Simulation summary

Experimentally, HgYCsSe3 (Cmcm) has a band gap of 2.54 eV (orthorhombic, single crystal, (001) face, measured on (001) crystal face). According to DFT-LDA, HgYCsSe3 in Cmcm, #63 has a calculated lowest direct band-gap energy E_dir of 1.295 eV.
According to PBE0, ordered Hf0.5Zr0.5O2 in P-4m2, #115 ((110)-plane biaxial strain: +1%) has a calculated lowest direct band-gap energy E_dir of 6.681 eV.
At the HSE06 hybrid DFT level, ScLuCl6 in R3, #146 shows a calculated lowest direct band-gap energy E_dir of 5.693 eV.
According to HSE03, ordered Si0.5Sn0.5O2 in Cmmm, #65 has a calculated lowest direct band-gap energy E_dir of 3.738 eV.
According to HSE06 hybrid DFT, a sheet of Sb2OS2 has a calculated lowest direct band-gap energy E_dir of 2.784 eV.
At the HSE06@PBE level, MoW2O9 in P-3m1, #164 ((0001)-plane biaxial strain: +1.5%) shows a calculated lowest direct band-gap energy E_dir of 2.131 eV.
According to PW91, Cd3ZnS4 in P-43m (+1% biaxial strain in the (001) plane) has a calculated lowest direct band-gap energy E_dir of 1.247 eV.
According to PBEsol+D3(BJ)+SOC, ordered ZnS0.75Se0.25 in P3m1, #156 ((11-20)-plane biaxial strain: +0.5%) has a calculated lowest direct band-gap energy E_dir of 1.386 eV.
In experiments on MgZnO2 (alloy, P63mc), the band gap is 4.5 eV (film). At the GW (G₀W₀@PBE) level, MgZnO2 in P3m1 (+1.5% biaxial strain in the (0001) plane) shows a calculated lowest direct band-gap energy E_dir of 3.363 eV.
According to PBE+D3(BJ), W2Mo2SSe7 in P3m1 has a calculated lowest direct band-gap energy E_dir of 0.818 eV.
According to HSE06@PBE, KSbSe2 in P2/c, #13 has a calculated lowest direct band-gap energy E_dir of 1.893 eV.
According to GW (G₀W₀@PBE), barium aluminum tantalate in Fm-3m, #225 has a calculated lowest direct band-gap energy E_dir of 5.135 eV.
As measured, WMoS2Se2 (alloy, P63/mmc) has an optical gap of 1.74 eV (nanostructure, UV-Vis absorbance). At the HSE06@PBE level, WMoS2Se2 in P3m1 (-0.5% biaxial strain in the (0001) plane) shows a calculated lowest direct band-gap energy E_dir of 2.193 eV.
According to GW (G₀W₀@PBE), indium pyrosilicate in C2/m, #12 has a calculated lowest direct band-gap energy E_dir of 4.670 eV.
At the PBEsol+D3 level, ordered InSe0.5S0.5 in P-6m2, #187 shows a calculated lowest direct band-gap energy E_dir of 0.343 eV.
According to HSE06 hybrid DFT, NbBiCs4Cl12 in R-3m, #166 has a calculated lowest direct band-gap energy E_dir of 1.390 eV.
At the HSE03 level, GaBNP in P-6m2, #187 shows a calculated lowest direct band-gap energy E_dir of 0.585 eV.
Experimentally, unstrained BaTiO3 (Pm-3m) has a band gap of 3.41 eV (thermal gap from high-temperature equilibrium conductivity (above 600 C), conductivity minimum vs PO2). At the WC level, cubic perovskite barium metatitanate (shear strain of +3.6% between the [001] and [110] directions) shows a calculated lowest direct band-gap energy E_dir of 1.688 eV.
At the PBE0@PBE level, HfSnO3 in R-3, #148 shows a calculated lowest direct band-gap energy E_dir of 4.899 eV.
At the r²SCAN+rVV10 level, SbGaSe2Te in R3m, #160 shows a calculated lowest direct band-gap energy E_dir of 0.662 eV.
Measurements on unstrained SnO2 (tetragonal, P42/mnm) find a band gap of 3.6 eV. At the HSEsol level, rutile tin(IV) oxide in P42/mnm, #136 ((001)-plane biaxial strain: -1%) shows a calculated lowest direct band-gap energy E_dir of 2.350 eV.
At the DFT (PBEsol) level, HfZrGe2O8 in C222 (on the lattice of HfZrMo2O8) shows a calculated lowest direct band-gap energy E_dir of 2.520 eV.
According to HSE06@PBE, ordered In0.25Ga0.25Al0.5N in I-42m, #121 (shear strain of +4.5% between the [100] and [001] directions) has a calculated lowest direct band-gap energy E_dir of 2.867 eV.
According to SCAN, Sc3Ga5BAl3N12 in P31m, #157 has a calculated lowest direct band-gap energy E_dir of 2.663 eV.
When GaAs (F-43m) is measured, the band gap is 1.43 eV (zincblende). According to r²SCAN+D4, zinc-blende gallium monoarsenide has a calculated lowest direct band-gap energy E_dir of 1.035 eV.
At the HSE06 hybrid DFT level, ordered ZrBr1.5Cl2.5 in P1, #1 ((001)-plane biaxial strain: -2%) shows a calculated lowest direct band-gap energy E_dir of 4.226 eV.
At the HSE06@PBE level, Mg2ZrSnO6 in Fm-3m shows a calculated lowest direct band-gap energy E_dir of 2.407 eV.
When unstrained CdTe (F-43m) is measured, the band gap is 1.5 eV (bulk). At the DFT (PBE) level, zinc-blende cadmium(II) telluride (-2.4% axial strain in the [110] direction) shows a calculated lowest direct band-gap energy E_dir of 0.543 eV.
At the r2SCAN meta-GGA level, ordered Sn0.25Si0.75 in P-4m2, #115 ((110)-plane biaxial strain: +2%) shows a calculated lowest direct band-gap energy E_dir of 0.624 eV.
At the HSE06@PBE level, GaAlAs2 in Cm (+0.8% uniaxial strain along [100]) shows a calculated lowest direct band-gap energy E_dir of 1.830 eV.
According to DFT-LDA, ordered MgSn0.5Ge0.5O3 in R3, #146 has a calculated lowest direct band-gap energy E_dir of 3.586 eV.
At the GW (G₀W₀@PBE) level, MgPbO3 in R3c shows a calculated lowest direct band-gap energy E_dir of 1.840 eV.